Crystal & Symmetry & Functional & Average volume per atom [Å³/atom] & expt. \\
\hline
CuC$_{5}$N$_{3}$H$_{4}$S & P2$_{1}$ & r2SCAN+D3(BJ) & 11.1 & volume 12.08 Å³/atom (293 K, diffraction) \\
cubic perovskite strontium hafnium oxide & - & MACE-MPA-0 (machine-learned potential) & 14.2 & - \\